| crystal | symmetry | system | theory | remark | result | experiment |
|---|---|---|---|---|---|---|
| orthorhombic ordered Ge0.5Si0.5O2 (100) | Cmmm | 12.1 Å film | HSE06@PBE | - | ionization potential 9.44 eV | - |
| cubic CsKSe (110) | F-43m | 8.5 Å film | WC | - | ionization potential 3.23 eV | - |
| Ba2TiVO6 | P4/mmm | - | PBE | doubtful: the smearing may have much effect on the result | magnetic moment 0.10 μB/atom | - |
| pyrochlore-type lanthanum zirconium oxide | - | - | r²SCAN | doubtful | hole mass (harmonic mean over directions) 0.827 m_e | - |
| Sn2GeTe2Se4 | - | 2D form | PBE+D3(BJ) | - | work function 5.26 eV | - |
| orthorhombic TiVO4 (100) | Pmn2_1 | 5.8 Å film | r²SCAN | - | electron affinity 4.74 eV | - |
| beta-brass (CuZn) | - | magnesium at the zinc position (Mg_Zn), 1 in 16 | r²SCAN | - | substitution energy 0.08 eV | - |
| SrCaScVO6 | I-4 | - | PW91 | - | formation energy -3.14 eV/atom | - |
| fcc La | Fm-3m | neutral O interstitial, 36-atom cell, from the pure elements | PBEsol | - | formation energy -5.49 eV | - |
| monoclinic Ta2W2Mo2As5P | Cm | - | r²SCAN | - | density of states within about 0.4 eV of the Fermi level 0.423 states/eV per atom | - |
| Pt3Bi2S2 | I213 | - | PBE | - | lattice constant a 8.561 Å | a = 8.411 Å (diffraction) |
| In2Sb2Te5Se | - | 2D form | PET-OMat-S+D3(BJ) (machine-learned potential) | - | formation energy -0.13 eV/atom | - |